DFT results

HSE06+D3 run on orthorhombic Cu3AsS4 (Pmn2_1, no. 31) finished: computed energy gap = 1.40 eV; vs expt.: band gap = 1.24 eV
r²SCANh run on Ag15CuTa15NbO48 (P1) finished: computed energy gap = 1.77 eV
HSE06+D3 run on orthorhombic copper(I) iodide (CuI) (Pnma, no. 62) finished: computed energy gap = 2.66 eV; vs expt.: CuI (sphalerite, F-43m): band gap = 2.95 eV (298 K, direct)
r2SCAN run on tetragonal Be4GeN4 (P4_2/nmc, no. 137) finished: computed energy gap = 3.70 eV
HSE06 run on orthorhombic LaHfTaO6 (P2_12_12_1, no. 19) finished: computed energy gap = 5.66 eV
DD-r²SCANH with spin-orbit coupling run on orthorhombic SrCaBN2H (Pnma, no. 62) finished: computed energy gap = 4.78 eV
HSE06 run on orthorhombic SrCa2GeI2 (Fddd, no. 70) finished: computed energy gap = 1.19 eV
r2SCAN run on SnSbF7 (P-1) finished: computed energy gap = 3.88 eV
HSE06 run on monoclinic Ba2SrB3O3N3 (Cc, no. 9) finished: computed energy gap = 4.05 eV
r2SCAN run on K3CuO2 (P41212) finished: computed energy gap = 2.10 eV
HSE06 run on tetragonal Be3GePN5 (P-4, no. 81) finished: computed energy gap = 4.92 eV
HSE06 run on orthorhombic Mn2ThU7N16 (Amm2, no. 38) finished: computed energy gap = 0.22 eV
HSE06 run on orthorhombic Ta2MoO8 (Cmcm, no. 63) finished: computed energy gap = 2.50 eV
GW (G0W0@r²SCAN) run on orthorhombic Sr2PdO3 (Immm, no. 71) finished: computed energy gap = 2.17 eV
HSE06 run on AcBO3 (P21/m) finished: computed energy gap = 6.10 eV
r²SCAN+rVV10 run on hexagonal Rb4Y3BiO8 (P6_3/mmc, no. 194) finished: computed energy gap = 3.14 eV